Relaxed structures from a DFT study of K on Sb's site in Sb2S3 (Pnma)

They can include metastable forms and reference structures, such as a clean host or a free molecule. Learned potentials proposed many of the starting structures, and made any amorphous part.

A periodic cell (KS36Sb23, charge -2), relaxed in r2SCAN+rVV10 with forces of up to 0.11 eV/Å left:
60
Lattice="0 0 -11.2231 0 -11.4668 0 -11.522 0 0" pbc="T T T"
K -0.005 -10.721 -10.775
Sb -9.7 -6.959 -10.672
Sb -1.835 -6.951 -10.65
Sb -5.756 -6.795 -10.311
S -9.609 -1.56 -10.143
S -1.959 -1.563 -10.139
S -5.788 -1.457 -10.149
S -5.761 -9.065 -9.419
S -9.483 -9.026 -9.364
S -2.031 -9.024 -9.362
Sb -0.022 -2.675 -8.855
Sb -7.681 -2.592 -8.874
Sb -3.885 -2.59 -8.866
S -11.517 -6.178 -8.817
S -7.616 -6.074 -8.684
S -3.891 -6.09 -8.682
S -0.01 -0.584 -7.411
S -7.69 -0.547 -7.381
S -3.858 -0.544 -7.382
Sb -11.511 -8.163 -7.299
Sb -3.813 -8.151 -7.269
Sb -7.692 -8.133 -7.284
S -9.607 -3.459 -6.614
S -1.922 -3.456 -6.626
S -5.764 -3.435 -6.586
S -9.623 -7.106 -5.944
S -1.876 -7.115 -5.944
S -5.737 -7.106 -5.832
Sb -9.618 -1.186 -5.629
Sb -5.777 -1.154 -5.609
Sb -1.934 -1.187 -5.628
Sb -7.664 -4.588 -4.853
Sb -3.847 -4.588 -4.856
Sb -11.513 -4.601 -4.833
S -7.681 -9.995 -4.642
S -3.87 -9.997 -4.639
S -0.02 -10.142 -4.548
S -7.7 -2.293 -3.885
S -3.832 -2.291 -3.892
S -0.004 -2.299 -3.885
Sb -5.779 -8.871 -3.431
Sb -9.622 -9.089 -3.214
Sb -1.928 -9.089 -3.223
S -9.588 -5.196 -3.091
S -5.752 -5.158 -3.097
S -1.923 -5.197 -3.094
S -9.459 -11.096 -1.805
S -2.07 -11.093 -1.805
S -5.76 -10.917 -1.8
Sb -1.914 -3.156 -1.588
Sb -9.567 -3.147 -1.591
Sb -5.739 -3.127 -1.564
S -7.725 -8.031 -1.087
S -3.804 -8.027 -1.065
S 0 -7.924 -0.972
S -7.64 -4.266 -0.348
S -3.837 -4.272 -0.342
S -11.498 -4.229 -0.328
Sb -7.701 -10.288 -0.124
Sb -3.826 -10.291 -0.122

A periodic cell (KS36Sb23), relaxed in r2SCAN+rVV10 with forces of up to 0.11 eV/Å left:
60
Lattice="0 0 -11.2231 0 -11.4668 0 -11.522 0 0" pbc="T T T"
Sb -3.78 -10.11 -11.101
Sb -5.817 -6.876 -10.561
K -11.384 -10.87 -10.496
Sb -2.005 -6.857 -10.492
Sb -9.575 -6.878 -10.22
S -9.579 -1.698 -10.173
S -1.938 -1.587 -10.181
S -5.771 -1.447 -10.209
S -5.759 -9.105 -9.481
S -2.029 -9.052 -9.375
S -9.493 -9.067 -9.196
Sb -7.621 -2.611 -8.896
Sb -3.876 -2.582 -8.911
S -3.854 -6.15 -8.766
Sb -0.019 -2.721 -8.831
S -7.719 -6.135 -8.675
S -0.012 -6.185 -8.635
S -11.509 -0.613 -7.436
S -7.684 -0.557 -7.41
S -3.849 -0.545 -7.42
Sb -3.89 -8.221 -7.306
Sb -11.415 -8.264 -7.239
Sb -7.668 -8.242 -7.126
S -1.924 -3.466 -6.661
S -9.587 -3.459 -6.636
S -5.742 -3.45 -6.588
S -1.936 -7.152 -5.991
S -9.59 -7.174 -5.884
S -5.729 -7.03 -5.944
Sb -1.93 -1.204 -5.671
Sb -9.574 -1.198 -5.649
Sb -5.761 -1.159 -5.636
Sb -7.645 -4.572 -4.86
Sb -3.849 -4.554 -4.867
Sb -11.492 -4.578 -4.843
S -3.929 -10.061 -4.679
S -0.109 -10.011 -4.606
S -7.713 -9.941 -4.641
S -11.513 -2.298 -3.902
S -7.69 -2.291 -3.888
S -3.832 -2.262 -3.9
Sb -2.023 -8.655 -3.703
Sb -5.806 -8.907 -3.419
Sb -9.739 -9.048 -3.145
S -9.587 -5.225 -3.122
S -5.739 -5.179 -3.114
S -1.911 -5.194 -3.116
S -9.48 -11.123 -1.858
S -5.696 -10.895 -1.816
S -1.589 -10.24 -1.575
Sb -9.581 -3.207 -1.584
Sb -5.737 -3.159 -1.578
Sb -1.87 -3.204 -1.564
S -0.429 -8.543 -1.244
S -7.724 -8.034 -1.027
S -3.895 -7.867 -0.923
S -11.491 -4.369 -0.361
S -7.634 -4.313 -0.362
Sb -7.665 -10.372 -0.252
S -3.817 -4.306 -0.342

A periodic cell (KS36Sb23, charge -2), relaxed in r2SCAN+rVV10:
60
Lattice="0 0 -11.2231 0 -11.4668 0 -11.522 0 0" pbc="T T T"
Sb -5.757 -6.943 -10.507
Sb -9.674 -6.831 -10.419
Sb -1.839 -6.83 -10.425
S -9.625 -1.429 -10.167
S -1.948 -1.434 -10.162
S -5.785 -1.447 -10.141
S -9.582 -9.153 -9.581
S -1.949 -9.155 -9.58
S -5.767 -9.176 -9.519
Sb -0.021 -2.574 -8.968
Sb -7.697 -2.562 -8.898
Sb -3.869 -2.567 -8.898
S -0.007 -6.193 -8.808
S -7.706 -6.215 -8.721
S -3.821 -6.211 -8.732
S -0.007 -0.583 -7.374
S -7.713 -0.544 -7.38
S -3.831 -0.547 -7.381
K -11.519 -8.805 -7.209
Sb -7.697 -8.168 -7.069
Sb -3.814 -8.161 -7.07
S -5.768 -3.438 -6.668
S -9.608 -3.478 -6.598
S -1.914 -3.478 -6.602
S -5.754 -7.104 -5.892
S -9.373 -7.087 -5.705
S -2.135 -7.082 -5.709
Sb -9.589 -1.198 -5.612
Sb -5.77 -1.207 -5.626
Sb -1.948 -1.199 -5.623
Sb -11.516 -4.592 -4.871
Sb -7.719 -4.627 -4.864
Sb -3.797 -4.629 -4.857
S -7.71 -10.07 -4.582
S -3.845 -10.076 -4.579
S -0.007 -10.108 -4.495
S -7.67 -2.288 -3.885
S -3.861 -2.289 -3.889
S -0.003 -2.317 -3.879
Sb -9.593 -8.904 -3.363
Sb -1.955 -8.914 -3.367
Sb -5.778 -8.993 -3.211
S -9.59 -5.155 -3.086
S -5.752 -5.239 -3.074
S -1.921 -5.156 -3.087
S -5.769 -11.026 -1.787
S -9.595 -10.943 -1.784
S -1.945 -10.947 -1.778
Sb -5.745 -3.195 -1.62
Sb -9.555 -3.09 -1.614
Sb -1.929 -3.092 -1.614
S -7.637 -8.06 -1.096
S -3.902 -8.06 -1.096
S -0.004 -7.978 -1.05
S -11.502 -4.177 -0.382
S -7.671 -4.248 -0.332
S -3.81 -4.243 -0.329
Sb -0.012 -10.242 -0.068
Sb -7.718 -10.282 -0.028
Sb -3.824 -10.279 -0.015

A periodic cell (KS36Sb23), relaxed in r2SCAN+rVV10 with forces of up to 0.17 eV/Å left:
60
Lattice="0 0 -11.2231 0 -11.4668 0 -11.522 0 0" pbc="T T T"
Sb -3.852 -10.259 -11.189
Sb -9.466 -7.073 -10.578
Sb -5.803 -6.892 -10.543
Sb -1.992 -6.859 -10.365
S -5.79 -1.429 -10.152
S -1.926 -1.436 -10.161
S -9.628 -1.452 -10.141
S -9.576 -9.284 -9.574
S -5.752 -9.16 -9.543
S -1.964 -9.172 -9.514
Sb -0.037 -2.575 -8.906
Sb -7.688 -2.55 -8.876
Sb -3.856 -2.501 -8.87
S -7.689 -6.289 -8.775
S -3.991 -6.205 -8.841
S -0.749 -6.151 -8.127
S -7.699 -0.543 -7.352
S -3.845 -0.489 -7.355
Sb -3.829 -8.222 -7.345
S -0.004 -0.592 -7.332
K -11.368 -8.979 -7.236
Sb -7.635 -8.232 -7.047
S -9.59 -3.469 -6.578
S -5.749 -3.42 -6.62
S -1.938 -3.382 -6.571
S -1.788 -6.83 -6.46
S -5.658 -7.105 -5.966
S -9.339 -7.129 -5.732
Sb -9.59 -1.215 -5.557
Sb -5.789 -1.172 -5.607
Sb -1.937 -1.138 -5.575
Sb -3.847 -4.523 -4.867
Sb -7.723 -4.611 -4.844
Sb -0.004 -4.557 -4.846
S -7.636 -10.054 -4.606
S -3.796 -9.872 -4.632
S -11.488 -10.066 -4.463
S -0.006 -2.295 -3.852
S -7.684 -2.295 -3.84
S -3.853 -2.273 -3.828
Sb -5.714 -8.883 -3.381
Sb -9.559 -8.842 -3.443
Sb -1.841 -8.917 -3.146
S -9.606 -5.188 -3.088
S -5.744 -5.218 -3.09
S -1.912 -5.242 -3.119
S -9.552 -10.967 -1.808
S -1.953 -10.969 -1.795
S -5.765 -10.88 -1.808
Sb -5.751 -3.205 -1.605
Sb -1.893 -3.242 -1.563
Sb -9.592 -3.17 -1.548
S 0 -8.076 -1.091
S -7.763 -8.012 -0.991
S -3.815 -8.018 -1.046
S -11.493 -4.321 -0.282
S -7.677 -4.295 -0.307
S -3.82 -4.294 -0.31
Sb -7.698 -10.392 -0.086
Sb -11.456 -10.332 -0.098

A periodic cell (KS72Sb47, charge -2), relaxed in r2SCAN+rVV10:
120
Lattice="0 11.4668 -11.2231 0 -11.4668 -11.2231 -11.522 0 -11.2231" pbc="T T T"
K -11.519 2.635 -29.64
Sb -9.58 -1.183 -28.069
S -7.691 1.4 -27.007
S -7.664 -2.296 -26.318
Sb -9.574 2.618 -25.864
S -9.597 -5.197 -25.544
S -9.594 6.291 -25.522
S -9.594 0.54 -24.221
S -5.804 0.476 -24.217
Sb -9.597 -3.147 -24.051
Sb -5.763 -3.191 -24.036
S -7.668 3.445 -23.444
S -7.691 -4.256 -22.757
S -7.683 7.201 -22.758
Sb -7.704 1.161 -22.481
Sb -3.821 1.185 -22.446
Sb -5.717 4.539 -21.695
Sb -9.596 4.555 -21.723
Sb -9.67 -6.822 -21.582
S -9.606 -1.439 -21.385
S -5.768 -1.443 -21.363
S -1.918 -1.434 -21.38
S -9.6 10.035 -21.381
S -9.575 -9.173 -20.786
S -1.95 2.294 -20.784
S -9.6 2.317 -20.702
S -5.739 2.285 -20.724
Sb -11.518 8.912 -20.161
Sb -7.68 -2.558 -20.138
Sb -3.844 -2.545 -20.092
Sb -7.674 8.924 -20.092
S -3.867 -6.248 -19.964
S -7.655 5.219 -19.963
S -7.718 -6.24 -19.892
S -3.805 5.227 -19.892
S 0 -0.56 -18.589
S -7.704 -0.54 -18.595
S -3.831 -0.515 -18.598
S -7.688 10.951 -18.596
Sb -7.697 3.214 -18.436
Sb -7.652 -8.216 -18.243
Sb -3.87 3.25 -18.244
S -5.753 -3.43 -17.863
S -5.769 8.035 -17.859
S -9.613 -3.468 -17.804
S -1.923 -3.447 -17.836
S -9.597 8.019 -17.833
S -1.915 -7.167 -17.176
S -9.61 4.301 -17.177
S -5.671 -7.134 -17.118
S -5.851 4.334 -17.117
S -9.355 -7.129 -16.905
S -2.166 4.338 -16.909
Sb -9.605 -1.18 -16.829
Sb -5.79 -1.182 -16.844
Sb -1.941 -1.183 -16.846
Sb -5.728 10.284 -16.842
Sb -7.738 -4.607 -16.059
Sb -3.863 -4.566 -16.079
Sb -0.001 -4.571 -16.061
Sb -7.659 6.899 -16.08
Sb -3.789 6.86 -16.055
S -3.839 -10.026 -15.774
S -7.687 1.443 -15.775
S -3.834 1.401 -15.785
S -0.001 1.38 -15.691
S -7.675 -2.29 -15.083
S -3.858 -2.294 -15.096
S 0 -2.305 -15.08
S -3.847 9.176 -15.081
Sb -1.951 2.619 -14.642
Sb -1.918 -8.941 -14.492
Sb -9.611 2.527 -14.494
Sb -5.736 -8.959 -14.447
Sb -5.789 2.511 -14.449
S -5.749 -5.224 -14.301
S -1.93 -5.196 -14.321
S -5.774 6.243 -14.298
S -1.93 6.289 -14.296
S -1.918 -10.957 -13.002
S -9.608 0.513 -13.003
S -5.723 0.477 -12.997
S -1.933 0.541 -13.001
Sb -5.762 -3.191 -12.814
Sb -9.586 -3.138 -12.795
Sb -1.931 -3.147 -12.827
Sb -1.938 8.328 -12.793
S -3.885 -8.073 -12.31
S -0.002 -8.005 -12.254
S -7.639 3.397 -12.311
S -3.856 3.447 -12.223
S -0.001 3.476 -12.226
S -0.002 -4.223 -11.575
S 0.001 7.22 -11.55
S -3.833 -4.258 -11.534
S -3.839 7.203 -11.533
Sb -3.827 1.163 -11.26
Sb -0.004 1.166 -11.341
Sb -0.004 -10.247 -11.231
Sb -7.707 1.187 -11.226
Sb -5.803 4.539 -10.475
Sb -1.924 4.556 -10.499
Sb -1.849 -6.824 -10.36
S -1.918 -1.438 -10.163
S -5.753 -1.442 -10.142
S -5.785 2.286 -9.501
S -1.925 2.317 -9.48
Sb -3.84 -2.559 -8.918
Sb 0 -2.557 -8.93
S 0.001 -6.215 -8.756
S -0.001 5.229 -8.741
S 0 -0.551 -7.368
S -3.817 -0.542 -7.372
Sb -3.825 3.213 -7.214
Sb -0.001 3.206 -7.238
S -1.913 -3.468 -6.58
Sb -1.914 -1.181 -5.605
Sb -0.004 -4.575 -4.88
S -0.002 1.442 -4.572
S 0.001 -2.315 -3.863

A periodic cell (KS72Sb47), relaxed in r2SCAN+rVV10:
120
Lattice="0 11.4668 -11.2231 0 -11.4668 -11.2231 -11.522 0 -11.2231" pbc="T T T"
S -11.521 -0.61 -29.815
K -11.369 2.468 -29.726
Sb -9.598 -1.223 -28.033
S -7.646 1.385 -27.024
S -11.503 1.386 -26.936
S -11.518 -2.311 -26.319
S -7.688 -2.31 -26.306
Sb -9.557 2.638 -25.957
S -9.61 -5.229 -25.537
S -9.603 6.28 -25.546
S -9.584 0.512 -24.267
S -5.745 0.479 -24.249
Sb -9.62 -3.22 -23.976
Sb -5.773 -3.232 -24.03
S -11.464 -8.03 -23.548
S -7.702 3.372 -23.51
S -11.509 7.188 -22.779
S -7.683 7.208 -22.772
S -7.703 -4.327 -22.735
Sb -11.46 -10.287 -22.581
Sb -7.712 1.069 -22.581
Sb -11.463 1.126 -22.527
Sb -3.813 1.187 -22.451
Sb -5.873 4.507 -21.899
Sb -9.417 -7.036 -21.838
Sb -9.621 4.552 -21.7
S -9.613 -1.461 -21.368
S -5.765 -1.462 -21.387
S -1.908 -1.447 -21.412
S -9.6 10.041 -21.396
S -9.523 -9.237 -20.812
S -9.627 2.26 -20.772
S -5.769 2.303 -20.765
S -1.98 2.306 -20.747
Sb -11.521 8.889 -20.192
Sb -7.67 -2.551 -20.103
Sb -3.839 -2.534 -20.11
S -4.051 5.265 -20.062
Sb -7.672 8.94 -20.129
S -11.504 5.197 -19.979
S -7.717 5.191 -20.028
S -7.631 -6.288 -19.935
S -3.786 -6.265 -19.919
S -7.68 -0.52 -18.601
S -3.821 -0.505 -18.613
Sb -3.91 3.23 -18.601
S -7.689 10.942 -18.596
Sb -11.509 3.183 -18.452
Sb -7.706 3.184 -18.464
Sb -7.59 -8.256 -18.265
S -5.735 -3.42 -17.859
S -1.926 -3.455 -17.829
S -9.595 -3.432 -17.822
S -9.593 7.994 -17.83
S -5.767 8.031 -17.837
S -1.845 4.568 -17.647
S -1.878 -7.158 -17.172
S -9.603 4.297 -17.191
S -5.807 4.325 -17.248
S -5.638 -7.148 -17.108
S -9.328 -7.17 -16.973
Sb -5.757 -1.165 -16.856
Sb -5.776 10.301 -16.856
Sb -9.585 -1.164 -16.832
Sb -1.912 -1.193 -16.848
Sb -7.722 -4.581 -16.066
Sb -3.851 -4.556 -16.068
Sb -0.005 -4.582 -16.068
Sb -7.692 6.892 -16.077
Sb -3.841 6.934 -16.09
S -7.656 1.469 -15.865
S -3.787 1.603 -15.9
S -3.818 -10.002 -15.79
S -11.499 1.473 -15.8
S -7.668 -2.276 -15.082
S -3.839 -2.293 -15.075
S -3.863 9.183 -15.056
Sb -5.728 2.603 -14.679
Sb -9.607 2.578 -14.558
Sb -5.739 -8.946 -14.493
Sb -1.897 -8.905 -14.493
Sb -1.856 2.533 -14.412
S -5.756 -5.221 -14.301
S -1.916 -5.225 -14.316
S -5.764 6.233 -14.33
S -1.913 6.241 -14.342
S -9.545 0.526 -13.051
S -5.756 0.624 -13.069
S -1.904 -10.946 -13.032
S -1.945 0.49 -13.046
Sb -9.593 -3.154 -12.812
Sb -5.761 -3.179 -12.837
Sb -1.907 -3.216 -12.778
Sb -1.933 8.268 -12.811
S -3.84 -8.036 -12.281
S -0.029 3.405 -12.287
S -3.801 3.451 -12.272
S -7.689 3.511 -12.213
S -3.838 -4.262 -11.528
S -0.008 -4.324 -11.49
S -3.839 7.163 -11.547
Sb -7.622 1.16 -11.277
Sb -3.843 1.203 -11.244
Sb -1.893 4.516 -10.559
Sb -2.032 -6.806 -10.253
Sb -5.666 4.619 -10.348
S -5.759 -1.411 -10.17
S -1.908 -1.42 -10.161
S -5.713 2.281 -9.541
S -1.911 2.277 -9.527
Sb -3.835 -2.503 -8.911
Sb -0.014 -2.534 -8.878
S -0.78 -6.158 -8.062
S -3.846 -0.496 -7.367
S -0.006 -0.511 -7.355
Sb -3.781 3.17 -7.14
S -1.941 -3.374 -6.571
Sb -1.93 -1.117 -5.595
Sb -0.014 -4.541 -4.859
S -0.005 -2.28 -3.862

A periodic cell (KS36Sb23), relaxed in r2SCAN+rVV10 with forces of up to 0.19 eV/Å left:
60
Lattice="0 0 -11.2231 0 -11.4668 0 -11.522 0 0" pbc="T T T"
Sb -9.442 -6.954 -10.756
Sb -2.061 -6.93 -10.787
Sb -5.74 -6.877 -10.424
S -9.573 -1.406 -10.153
S -5.745 -1.412 -10.157
S -1.913 -1.417 -10.125
S -5.763 -9.168 -9.552
S -9.645 -9.119 -9.626
S -1.9 -9.114 -9.643
S -0.182 -5.24 -9.62
Sb -7.664 -2.528 -8.915
Sb -3.84 -2.549 -8.92
S -7.696 -6.217 -8.815
S -3.808 -6.214 -8.819
Sb -11.49 -2.349 -8.75
S -7.659 -0.51 -7.372
S -3.825 -0.522 -7.363
K -11.513 -8.542 -7.297
S -11.492 -0.358 -7.249
Sb -7.688 -8.152 -7.118
Sb -3.797 -8.146 -7.125
S -9.573 -3.394 -6.569
S -5.766 -3.432 -6.583
S -1.874 -3.386 -6.592
S -5.747 -7.088 -5.947
S -9.339 -6.998 -5.777
S -2.151 -7.006 -5.783
Sb -5.714 -1.14 -5.735
Sb -1.916 -1.154 -5.501
Sb -9.565 -1.123 -5.543
Sb 0.001 -4.544 -4.907
Sb -7.73 -4.65 -4.838
Sb -3.776 -4.619 -4.83
S -7.694 -10.04 -4.657
S -3.879 -10.045 -4.634
S -0.01 -9.996 -4.568
S -11.504 -2.274 -3.882
S -3.758 -2.297 -3.767
S -7.734 -2.328 -3.689
Sb -5.78 -8.988 -3.379
Sb -9.602 -8.896 -3.384
Sb -1.956 -8.9 -3.362
S -9.613 -5.202 -3.082
S -5.705 -5.247 -3.08
S -1.879 -5.189 -3.093
S -5.806 -10.964 -1.806
S -1.979 -10.954 -1.828
S -9.572 -10.947 -1.832
Sb -5.692 -3.172 -1.672
Sb -9.388 -3.102 -1.735
Sb -1.967 -3.155 -1.602
S -0.008 -8.043 -1.172
S -3.927 -8.073 -1.132
S -7.68 -8.042 -1.075
S -7.606 -4.204 -0.362
S -0.002 -4.559 -0.333
S -3.802 -4.24 -0.313
Sb -3.901 -10.312 -0.051
Sb -0.057 -10.285 -0.105
Sb -7.739 -10.338 -0.048

A periodic cell (KS36Sb23), relaxed in HSE06:
60
Lattice="0 0 -11.2231 0 -11.4668 0 -11.522 0 0" pbc="T T T"
Sb -3.852 -10.239 -11.194
Sb -9.432 -7.087 -10.599
Sb -5.786 -6.907 -10.544
Sb -2.003 -6.874 -10.336
S -9.624 -1.457 -10.125
S -5.79 -1.437 -10.129
S -1.927 -1.442 -10.14
S -9.577 -9.272 -9.591
S -5.747 -9.154 -9.569
S -1.979 -9.173 -9.53
Sb -7.689 -2.527 -8.864
Sb -3.859 -2.484 -8.859
Sb -0.034 -2.549 -8.903
S -7.666 -6.323 -8.8
S -3.987 -6.213 -8.847
S -0.788 -6.166 -8.127
Sb -3.854 -8.199 -7.335
S -7.699 -0.562 -7.329
S -0.006 -0.62 -7.307
S -3.838 -0.513 -7.33
K -11.383 -8.998 -7.229
Sb -7.614 -8.209 -7.06
S -9.59 -3.456 -6.565
S -5.747 -3.409 -6.603
S -1.94 -3.387 -6.558
S -1.839 -6.853 -6.461
S -5.66 -7.088 -5.975
S -9.31 -7.154 -5.74
Sb -5.789 -1.181 -5.609
Sb -1.938 -1.162 -5.572
Sb -9.589 -1.231 -5.549
Sb -0.005 -4.552 -4.85
Sb -3.853 -4.507 -4.86
Sb -7.727 -4.582 -4.84
S -7.633 -10.049 -4.597
S -3.795 -9.863 -4.612
S -11.491 -10.069 -4.447
S -7.68 -2.303 -3.855
S -0.003 -2.312 -3.867
S -3.855 -2.285 -3.838
Sb -9.558 -8.85 -3.466
Sb -5.715 -8.903 -3.386
Sb -1.841 -8.937 -3.133
S -9.605 -5.171 -3.107
S -5.749 -5.198 -3.103
S -1.909 -5.207 -3.131
S -1.95 -10.955 -1.78
S -9.546 -10.935 -1.812
S -5.779 -10.845 -1.801
Sb -9.591 -3.193 -1.554
Sb -5.748 -3.233 -1.599
Sb -1.894 -3.246 -1.571
S -11.514 -8.076 -1.087
S -7.758 -8.026 -0.988
S -3.807 -8.026 -1.033
S -11.495 -4.299 -0.306
S -7.682 -4.289 -0.317
S -3.814 -4.283 -0.321
Sb -7.703 -10.384 -0.102
Sb -11.448 -10.313 -0.132

A periodic cell (KS36Sb23, charge -2), relaxed in HSE06:
60
Lattice="0 0 -11.2231 0 -11.4668 0 -11.522 0 0" pbc="T T T"
Sb -5.754 -6.962 -10.51
Sb -9.673 -6.845 -10.422
Sb -1.836 -6.843 -10.43
S -9.625 -1.437 -10.154
S -5.783 -1.456 -10.114
S -1.945 -1.441 -10.15
S -9.576 -9.145 -9.592
S -1.955 -9.146 -9.592
S -5.765 -9.173 -9.535
Sb -0.02 -2.546 -8.963
Sb -7.698 -2.541 -8.884
Sb -3.869 -2.548 -8.885
S -3.82 -6.236 -8.755
S -0.006 -6.214 -8.843
S -7.705 -6.238 -8.744
S -7.721 -0.565 -7.358
S -3.823 -0.57 -7.358
S -0.007 -0.61 -7.35
K -11.52 -8.809 -7.198
Sb -7.679 -8.134 -7.068
Sb -3.831 -8.129 -7.071
S -5.769 -3.419 -6.663
S -9.608 -3.468 -6.581
S -1.913 -3.469 -6.584
S -5.753 -7.088 -5.891
S -9.352 -7.096 -5.705
S -2.158 -7.091 -5.71
Sb -9.589 -1.212 -5.606
Sb -5.771 -1.219 -5.622
Sb -1.95 -1.213 -5.614
Sb -11.514 -4.58 -4.883
Sb -7.717 -4.609 -4.867
Sb -3.797 -4.611 -4.86
S -7.709 -10.071 -4.559
S -3.845 -10.075 -4.558
S -0.01 -10.11 -4.474
S -7.667 -2.303 -3.902
S -3.862 -2.303 -3.906
S -0.002 -2.335 -3.891
Sb -9.589 -8.925 -3.362
Sb -1.964 -8.934 -3.364
Sb -5.78 -9.018 -3.204
S -5.752 -5.204 -3.093
S -9.583 -5.139 -3.112
S -1.929 -5.138 -3.113
S -5.771 -11.014 -1.769
S -9.599 -10.916 -1.768
S -1.941 -10.918 -1.761
Sb -5.743 -3.209 -1.624
Sb -9.56 -3.118 -1.628
Sb -1.925 -3.116 -1.627
S -7.628 -8.071 -1.087
S -3.91 -8.068 -1.085
S -0.004 -7.987 -1.04
S -11.505 -4.173 -0.403
S -7.673 -4.232 -0.35
S -3.808 -4.229 -0.347
Sb -0.013 -10.226 -0.075
Sb -7.718 -10.266 -0.035
Sb -3.828 -10.262 -0.023

A periodic cell (KS36Sb23, charge -1, net moment 1 μB), relaxed in HSE06:
60
Lattice="0 0 -11.2231 0 -11.4668 0 -11.522 0 0" pbc="T T T"
Sb -5.737 -7.021 -10.551
Sb -9.659 -6.794 -10.399
Sb -1.83 -6.799 -10.417
S -5.792 -1.464 -10.106
S -9.644 -1.42 -10.149
S -1.949 -1.445 -10.139
S -9.652 -9.17 -9.677
S -1.849 -9.172 -9.676
S -5.761 -9.218 -9.525
Sb -0.023 -2.552 -8.964
Sb -3.873 -2.555 -8.877
Sb -7.714 -2.538 -8.884
S -11.52 -6.212 -8.825
S -7.74 -6.301 -8.713
S -3.77 -6.323 -8.725
S -7.735 -0.567 -7.348
S -3.825 -0.578 -7.349
S -0.014 -0.624 -7.335
K -11.506 -8.854 -7.232
Sb -7.681 -8.215 -7.072
Sb -3.837 -8.232 -7.07
S -5.779 -3.424 -6.658
S -9.612 -3.476 -6.56
S -1.919 -3.479 -6.567
S -5.75 -7.16 -5.925
S -9.354 -7.159 -5.686
S -2.15 -7.164 -5.702
Sb -9.601 -1.216 -5.603
Sb -5.778 -1.225 -5.622
Sb -1.954 -1.219 -5.609
Sb -11.513 -4.562 -4.865
Sb -7.709 -4.587 -4.838
Sb -3.807 -4.587 -4.836
S -7.716 -10.085 -4.517
S -3.817 -10.106 -4.52
S -0.007 -10.049 -4.496
S -7.663 -2.299 -3.884
S -3.877 -2.299 -3.893
S -0.008 -2.331 -3.864
Sb -9.581 -8.8 -3.487
Sb -1.96 -8.795 -3.518
Sb -5.776 -9.008 -3.167
S -5.758 -5.219 -3.074
S -9.579 -5.137 -3.097
S -1.942 -5.135 -3.1
S -5.757 -11.029 -1.765
S -9.643 -10.869 -1.772
S -1.867 -10.868 -1.747
Sb -5.75 -3.228 -1.594
Sb -9.563 -3.118 -1.606
Sb -1.937 -3.12 -1.6
S -7.595 -8.073 -1.078
S -3.918 -8.067 -1.058
S -11.513 -7.793 -1.147
S -11.51 -4.171 -0.385
Sb -11.509 -10.01 -0.258
S -7.683 -4.243 -0.322
S -3.813 -4.247 -0.317
Sb -7.697 -10.289 -0.051
Sb -3.789 -10.282 -0.028

A periodic cell (KS36Sb23), relaxed in DD-RSH-CAM:
60
Lattice="0 0 -11.2231 0 -11.4668 0 -11.522 0 0" pbc="T T T"
Sb -3.854 -10.242 -11.192
Sb -9.437 -7.085 -10.597
Sb -5.787 -6.906 -10.546
Sb -2.001 -6.872 -10.339
S -9.625 -1.455 -10.129
S -5.791 -1.435 -10.133
S -1.928 -1.44 -10.143
S -9.578 -9.275 -9.591
S -5.748 -9.156 -9.566
S -1.978 -9.174 -9.529
Sb -0.035 -2.551 -8.905
Sb -7.69 -2.53 -8.865
Sb -3.861 -2.487 -8.86
S -7.669 -6.319 -8.799
S -3.987 -6.212 -8.846
S -0.785 -6.166 -8.126
Sb -3.85 -8.202 -7.334
S -7.7 -0.561 -7.33
S -0.005 -0.616 -7.309
S -3.839 -0.511 -7.331
K -11.383 -8.996 -7.231
Sb -7.616 -8.211 -7.06
S -9.591 -3.457 -6.566
S -5.747 -3.411 -6.604
S -1.939 -3.388 -6.559
S -1.83 -6.851 -6.462
S -5.66 -7.089 -5.973
S -9.315 -7.153 -5.74
Sb -5.789 -1.179 -5.608
Sb -1.938 -1.16 -5.571
Sb -9.59 -1.228 -5.549
Sb -0.004 -4.554 -4.851
Sb -3.852 -4.51 -4.862
Sb -7.727 -4.585 -4.84
S -7.632 -10.049 -4.601
S -3.792 -9.862 -4.617
S -11.491 -10.071 -4.45
S -7.681 -2.301 -3.854
S -0.003 -2.31 -3.866
S -3.855 -2.283 -3.837
Sb -9.559 -8.848 -3.466
Sb -5.714 -8.9 -3.388
Sb -1.839 -8.937 -3.132
S -9.605 -5.173 -3.104
S -5.748 -5.2 -3.101
S -1.909 -5.209 -3.129
S -1.951 -10.958 -1.779
S -9.545 -10.937 -1.812
S -5.778 -10.846 -1.801
Sb -9.59 -3.189 -1.552
Sb -5.747 -3.231 -1.598
Sb -1.894 -3.243 -1.569
S -11.515 -8.075 -1.088
S -7.757 -8.024 -0.989
S -3.806 -8.024 -1.033
S -11.494 -4.3 -0.302
S -7.68 -4.29 -0.312
S -3.813 -4.285 -0.316
Sb -7.703 -10.385 -0.099
Sb -11.45 -10.316 -0.128
